Simulation summary

InAuSc2 (space group P4/mmm, #123) by PET-MAD-S 1.6 (machine-learned potential) (remark: without LO-TO splitting) => highest Γ-point phonon frequency 206 cm-1
CrNb4 (space group C2/m) by DFT (PBEsol) (remark: without LO-TO splitting) => highest Γ-point phonon frequency 225 cm-1
Bi2BaO4 (space group R-3m, #166) by MACE-MPA-0+D3(BJ) (machine-learned potential) (remark: without LO-TO splitting) => highest Γ-point phonon frequency 640 cm-1
ordered Ta0.625Nb0.375 (space group P4/mmm, #123) by SevenNet-l3i5 (machine-learned potential) (remark: without LO-TO splitting) => highest Γ-point phonon frequency 170 cm-1
Al3B2Sb3As2 (space group R3m) by PET-MAD-S 1.6 (machine-learned potential) (remark: without LO-TO splitting) => highest Γ-point phonon frequency 605 cm-1
In3NiAg4 (space group P2/m, #10) by PET-OMat-S (machine-learned potential) (remark: without LO-TO splitting) => highest Γ-point phonon frequency 183 cm-1
NbMn2MgO6 (space group P1, #1) by DFT (PBEsol) (remark: without LO-TO splitting) => highest Γ-point phonon frequency 688 cm-1
ZnPd2Ni4W (space group P-4m2, #115) by MACE-MPA-0 (machine-learned potential) (remark: without LO-TO splitting) => highest Γ-point phonon frequency 233 cm-1
CoZnRbH6 (space group P312, #149) by DFT (PBEsol) (remark: without LO-TO splitting) => highest Γ-point phonon frequency 1898 cm-1
PbTe (space group P63mc), on the lattice of HgTe by r2SCAN meta-GGA (remark: without LO-TO splitting) => highest Γ-point phonon frequency 167 cm-1; vs experiment: unstrained PbTe (rock salt, Fm-3m): highest zone-centre phonon = 18 cm⁻¹ (5 K, optical spectroscopy)
C2H7N3O2 (space group P-1, #2), at 2 GPa by r²SCAN+D3(BJ) (remark: without LO-TO splitting) => highest Γ-point phonon frequency 3315 cm-1
CuMnYP2 (space group I-4m2, #119) by MACE-MPA-0 (machine-learned potential) (remark: not the ground state; without LO-TO splitting) => highest Γ-point phonon frequency 260 cm-1